DFT-PBE predicts that Mg3Cd5Te8 (Pm) has a volume per atom of 35.6 Å3/atom.

rev-vdW-DF2 gives PbO (Pmn21) (+1.6% biaxial strain in the (010) plane, other dimensions held) a ΔE vs. the undeformed cell of 1.741 meV per atom and a mean in-plane normal stress in the tension-positive convention of 1.191 GPa.

SevenNet-l3i5 (machine-learned potential) gives CoPtSi2 (Pmn2_1) a volume per atom of 13.5 Å3/atom.

DFT-PBEsol predicts that In3P2As (P3m1) (remark: doubtful: the gap is so narrow that the bands may be crossed or inverted) has a theoretical band gap of 0.14 eV.

DFT-PBEsol predicts that ordered Hf0.125Zr0.875N (C2/m) has a DOS within ~0.4 eV of E_F of 0.318 states/eV per atom.

DFT-PBEsol gives Cs2PdI6 (Fm-3m) (uniaxial strain ∥ [110]: -2%) a crystallographic density D_x of 5.434 g/cm^3, a mean nearest-neighbour (NN) spacing of 2.950 Å, a shortest Pd–X distance (X in the first shell) of 2.685 Å, a first-shell Pd bond distance (max.) of 2.689 Å and an average transverse strain of 0.709 %.

DFT-PBE predicts that W2Ti (Fmmm) has a theoretical band gap of 0.00 eV.

PET-OMat-S (machine-learned potential) gives RuGe2 (Fm-3m) a lowest Γ-point phonon frequency excluding acoustic modes (imaginary reported as negative) of 152.0 cm^-1.

DFT-PBE gives ZrTeO5 (Amm2) (remark: doubtful: the gap is so narrow that the bands may be crossed or inverted) a theoretical minimum vertical band gap of 0.149 eV.

DFT-PBEsol gives ordered Ge0.9375Si0.0625 (Pm) (at 3 GPa) a cell parameter a of 6.829 Å, a b-axis length of 3.955 Å, a unit-cell parameter c of 12.96 Å, a crystallographic density D_x of 5.303 g/cm^3, a mean nearest-neighbour (NN) spacing of 2.414 Å and a shortest Si–X distance (X in the first shell) of 2.386 Å.

DFT-PBE gives Ba4SbNbS8 (C2/m) a cell parameter a of 16.59 Å, a b-axis length of 4.963 Å, a unit-cell parameter c of 10.04 Å, a crystallographic density D_x of 4.302 g/cm^3 and an interaxial angle β in the conventional cell of 107.8 deg.

optB88-vdW gives L10 NiFe a volume per atom of 11.2 Å3/atom. In experiments on NiFe (P4/mmm), the volume is 11.49 Å³/atom (diffraction).

r2SCAN+rVV10 gives Ba2CuTeO6 (I4/mmm) a theoretical band gap of 0.00 eV.

PET-OMat-S (machine-learned potential) gives Lu6GaAlC2 (P4/mmm) a Voigt–Reuss–Hill shear modulus of 74.92 GPa, a VRH Young's modulus of 174.4 GPa, a C11 of 201.9 GPa, a C12 of 28.93 GPa, a C13 of 28.56 GPa and a C33 of 201.5 GPa.

SevenNet-l3i5 (machine-learned potential) gives ordered ZnS0.25Te0.75 (Pmm2) a volume per atom of 27.1 Å3/atom.

PBE+D3(BJ) predicts that BiSbSe2Te (R3m) (uniaxial strain ∥ [1-100]: -1%) has a ΔE vs. the undeformed cell of 0.546 meV per atom and an applied uniaxial stress (σ > 0 for tension) of -0.599 GPa.

DFT-PBEsol gives Sc5InN6 (C2/m) a ΔH_f of -1.67 eV/atom.

optB86b-vdW gives inverse perovskite Ca3SnO (-1.5% biaxial strain parallel to (001)) a lowest Γ-point phonon frequency excluding acoustic modes (imaginary reported as negative) of 112.8 cm^-1.

PBE+D3 gives ordered AlP0.5As0.5 (P-4m2) a volume per atom of 21.8 Å3/atom.

DFT-PBE gives Cd3HgZn2S6 (Cm) a directional harmonic mean hole mass ⟨1/m_h*⟩⁻¹ of 0.323 m_e.

DFT-r2SCAN gives Mn2RuCo (Pmmm) (on the lattice of Mn2FeCo) a DOS within ~0.2 eV of E_F of 0.932 states/eV per atom, an average band velocity magnitude at E_F of 3.203 10⁵ m/s, a spin polarization around the Fermi energy of 50.56 % and a maximum atom-resolved spin moment of 2.623 Bohr magnetons.

DFT-PBEsol predicts that ScTiO3 (R-3c) (using the ScYO3 cell parameters) has a DOS within ~0.2 eV of E_F of 0.711 states/eV per atom, a spin polarization around the Fermi energy of 99.96 % and a maximum atom-resolved spin moment of 0.731 Bohr magnetons.

PBE+D3(BJ) predicts that Ti4S6TeSe (Pm) has a volume per atom of 20.0 Å3/atom.

DFT-r2SCAN gives Hf2GeSiO8 (I-4m2) ([110]–[001] shear strain: +4.5%) an electron band mass of 0.60 m_e.